orthorhombic CuIn₂AsTe₂ in Imm2 by HSE06 -> computed least direct gap 0.52 eV, computed band gap with spin-orbit coupling 0.36 eV
rhombohedral lead metagermanate in R-3, neutral missing O atom by r2SCAN -> change of the net moment by a vacancy 0.00 μB
cubic Ba₂InOsO₆ in Fm-3m by r2SCAN -> computed band gap 1.17 eV
cubic Mg₆VO₈(110) in Fm-3m by r2SCAN -> adsorption energy of H on an anion -0.33 eV
Zn3Ta2O8 in C2/c by r2SCAN+rVV10 -> volume 12.1 Å³ per atom; vs expt.: volume 12.26 Å³/atom (diffraction)
cubic Ta₃In in Pm-3n by r2SCAN+rVV10 -> formation energy 0.06 eV per atom
Ba3SrMg2Si4O14 in Cm by HSE06 -> computed least direct gap 6.47 eV
orthorhombic HoAsSe in Pnma by r2SCAN+rVV10 -> formation energy -1.70 eV per atom
Sc7CrV8O32 in C2 by r2SCAN -> bulk modulus 156 GPa
Ga3AsTe2Se in Cm by an optimally tuned hybrid (PBE-based, with a spin-orbit correction) -> computed excess of the least direct gap over the band gap, by the optimally tuned hybrid 0.00 eV
rhombohedral ordered Hg₀.₂Cd₀.₈S in R3m, Mg interstitial by r2SCAN+rVV10 (remark: with one Hg atom pushed out of its site) -> voltage for one added Mg atom 0.38 V, volume that one added Mg atom takes up 25.3 Å³
monoclinic Sn₂WO₅ in P2₁/c by r2SCAN -> magnetic moment 0.00 μB per atom
monoclinic Cd₅ZnO₆ in C2/m, Cu interstitial by the study of a defect (r2SCAN, against HSE06's band edges) -> defect's formation energy in mid-gap, under the growth that favours it 0.80 eV, interstitial's formation energy in mid-gap, from its element 0.80 eV
LaB12 in Fm-3m by r2SCAN -> formation energy -0.19 eV per atom
monoclinic Ca₂NiGe₂(20-1) in C2/m by the study of adsorption in HSE06 (starting from r2SCAN's structures) -> adsorption energy of H by HSE06 -0.471 eV, adsorption energy of CO by HSE06 -1.23 eV, adsorption energy of H less that of CO by HSE06 0.76 eV
orthorhombic La₅Bi₄Te in Immm by r2SCAN -> magnetic moment 0.00 μB per atom
monoclinic BaLa₂(Te₃O₈)(TeO₃)₂ in C2/c by r2SCAN -> shear modulus 27 GPa, Young's modulus 69 GPa
rhombohedral magnesium nitride chloride in R-3m by r2SCAN+rVV10 -> shear modulus 57 GPa, Young's modulus 142 GPa
orthorhombic Ni₇Ge₄(001) in Imm2, non-spin-polarized by r2SCAN -> surface energy 1.59 J/m²
trigonal NiCuSb₂(10-10) in P-3m1 by RPBE -> adsorption energy of N by RPBE 1.95 eV
tetragonal Ti₅SiSb₂ in I4/mcm, neutral missing Ti atom, Ti-rich growth conditions by PBEsol -> formation energy 1.15 eV
SrAcRh in Pmmn, (013) surface by r2SCAN -> surface energy 0.42 J/m²
orthorhombic Sr₂Cu₂In in Immm by r2SCAN+rVV10 -> formation energy -0.21 eV per atom
tetragonal Sc₅Pt₂Bi in I4/mcm by r2SCAN -> energy of the cheapest swap of two unlike atoms 0.91 eV
orthorhombic lead(II) oxide in Pmn2₁ by r2SCAN+rVV10 -> density 9.86 g/cm³, energy above competing phases 35 meV/atom, cohesive energy 4.21 eV/atom; vs expt.: PbO (phase not stated): cohesive energy 661.5 kJ/mol, or 3.428 eV per atom (standard enthalpy of atomisation at 298 K); PbO (red, P4/nmm): density 9350 kg/m³, or 9.35 g/cm³ (298 K)
MgGa2O4 in P21/c by r2SCAN -> density 4.32 g/cm³, energy above competing phases 122 meV/atom, cohesive energy 4.95 eV/atom; vs expt.: MgGa2O4 (spinel, Fd-3m): density 5.298 g/cm³ (X-ray density)
orthorhombic molybdenum digermanide(001) by r2SCAN -> surface energy 1.70 J/m²
tetragonal Ag₂MgSiTe₄ in I-4 by HSE06 -> volume 31.4 Å³ per atom
cubic Lu₃Sb₅O₁₂ in I-43m by r2SCAN -> magnetic moment 0.00 μB per atom
rhombohedral ZnHfF₆ in R-3 by r2SCAN+rVV10 -> elongation of the equilibrium shape 1.09, flatness of the equilibrium shape 1, share of the equilibrium shape on its main form of face 89 %, mean surface energy of the equilibrium shape 0.52 J/m², formation energy of a 5 nm particle -3.466 eV per atom, sphericity of the equilibrium shape 0.84
ferroelectric lead bismuth niobate by r2SCAN -> density 8.04 g/cm³, energy above competing phases 0 meV/atom, cohesive energy 5.43 eV/atom
trigonal LiAgI₂ in P3m1 by r2SCAN+rVV10 -> formation energy -0.80 eV per atom